First-principles data

When double perovskite Cs2InBiCl6 is calculated with WC, the calculated band gap is 0.78 eV.
We ran r²SCAN on Nb2CuCS2 (space group P3m1, trigonal) (-1% (11-20) biaxial strain) and found that its calculated band gap is 0.00 eV.
We ran PBEsol on BaCu2Si (space group Pmmn, orthorhombic) (same cell size and shape as BaNi2Si) and found that its calculated band gap is 0.00 eV.
When Ag2ZnSiSTe3 (space group Cm) is calculated with r²SCAN, the calculated band gap is 0.50 eV.
When Ba2ScBiO6 (space group R-3, rhombohedral) is calculated with HSE06 (remark: doubtful), the calculated band gap is 3.66 eV.
When Ba2ZrGeO6 (space group Fm-3m, cubic) is calculated with DD-PBE0, the calculated band gap is 6.16 eV.
When Sr3Ca3As4P2 (space group P-62m, hexagonal) is calculated with HSE06, the calculated band gap is 0.74 eV.
When HfCo3B (space group Pm-3m, cubic) is calculated with r²SCAN+SOC, the calculated band gap is 0.00 eV.
We ran PBEsol on FrK3Br4 (space group Cmmm, orthorhombic) and found that its calculated band gap is 4.01 eV.
When Sn4SeS5 (space group Pm, monoclinic) is calculated with r²SCAN+D3(BJ), the calculated band gap is 0.00 eV.
When Sc2S2Te (space group Immm, orthorhombic) (+4.5% (100) biaxial strain) is calculated with GW (G0W0 from HSE06), the calculated band gap is 1.95 eV.
When GaAl2N3 (space group P4/nmm, tetragonal) (P = 5 GPa) is calculated with DD-r²SCANH, the calculated band gap is 4.48 eV. Experimentally, GaAl2N3 (alloy, P63mc) has a band gap of 4.87 eV (film, optical transmittance and reflectance).
We ran HSE06 on CaMg3Sb2N6 (space group P1, triclinic) and found that its calculated band gap is 2.68 eV.
We ran r²SCAN on BaPtPb3 (space group I4mm) and found that its calculated band gap is 0.00 eV.
We ran r²SCAN on Sn2PbGe3Te6 (space group P1) and found that its calculated band gap is 0.63 eV.
When Cs4Sr4P2BiAs (space group I4mm, tetragonal) is calculated with mBEEF, the calculated band gap is 1.64 eV.